DFT results

DD-r²SCANH with spin-orbit coupling run on K2Sb4S7 [C2/c] finished: calculated E_gap = 2.38 eV
HSE06+D3 run on Ag2BeSiTe4 [I-4] finished: calculated E_gap = 1.81 eV
DFT-HSE06 run on MgPt3O6 [Cmmm] finished: calculated E_gap = 1.35 eV
DFT-r2SCAN run on LaNi2Ge2 [I4/mmm] finished: calculated E_gap = 0.00 eV [expt.: band gap = 0 eV (a metal, no gap)]